PBE gives C (Fd$\bar{3}$m) a shear modulus (VRH average) of 517.0 GPa, an E$_{Hill}$ of 1110 GPa, a c$_{11}$ of 1050 GPa, a c$_{12}$ of 126.2 GPa and a c$_{44}$ of 557.2 GPa. As measured, it has a shear modulus of 536 GPa (diamond, isotropic-solid value), a Young's modulus of 1200 GPa (diamond, natural diamond), a C11 of 1040 GPa (diamond), a C12 of 124 GPa (diamond, single crystal, 298 K, adiabatic) and a C44 of 578 GPa (single crystal, 300 K).